- WTaB(010) surface (space group Cm, monoclinic): r2SCAN (remark: on (010), O next to Ta, H to W) dissociative chemisorption energy of H2O with fragments on neighbouring sites at the r²SCAN level -2.58 eV
- CoV6Ge (space group Pm-3, cubic): r2SCAN cell volume per atom 13 Å³ per atom
- Zn2Pd6Na (space group P4_2/mnm, tetragonal): r2SCAN compression modulus 125 GPa
- BeHg3Se4(110) surface (space group I-42m, tetragonal): r2SCAN+rVV10 ionization energy (IE) calculated with a semilocal XC functional 5.66 eV, CBM depth below vacuum (semi-local functional) 5.37 eV
- In4AgCa (space group Cmcm, orthorhombic), H interstitial (H_{i}): r2SCAN H binding energy (one added atom) -0.66 eV, relaxation volume Ω_rel of an interstitial hydrogen atom 6.8 Å^3, net spin moment change of the simulation cell after inserting one hydrogen atom 0.00 μ_B
- Ir2MgNd2 (space group Immm, orthorhombic): r2SCAN cell volume per atom 22 Å³ per atom
- YTlTe4(001) surface (space group P4/nbm, tetragonal): r2SCAN (remark: may be polar) surface energy 0.3 J m-2
- TaAgO3 (space group R-3c, rhombohedral): HSE06 calculated minimum direct band gap 3.51 eV
- NbTa2C3 (space group P-3m1, trigonal): r2SCAN theoretical density 12.17 g/cm³, E_compound − E_competing phases 12 meV per atom, cohesion energy 8.21 eV/atom, DOS at EF 0.30 per eV per atom
- Sr7Sn3O2 (space group Cmmm), (010) surface: r2SCAN work function 3.1 eV
- ZnLuGe2 (space group P4/mmm, tetragonal): r2SCAN net magnetization 0.0 μB per atom
- VLiO3 (space group P2_1/c, monoclinic): HSE06 calculated minimum direct band gap 4.66 eV; vs measured: VLiO3 (C2/c): band gap = 3.1 eV (powder, 295 K, diffuse reflectance)